As measured, Te (P3121) has a volume of 33.94 Å³/atom (diffraction). We ran MS2 on Te (space group #12) and found that its V/N is 30.9 Å3/atom.

We ran PET-OMat-S (machine-learned potential) on RbHg4As3 (space group P4/mmm) (remark: doubtful: it relaxed to a cell whose proportions differ from the given one's by over 8%) and found that its V/N is 27.8 Å3/atom.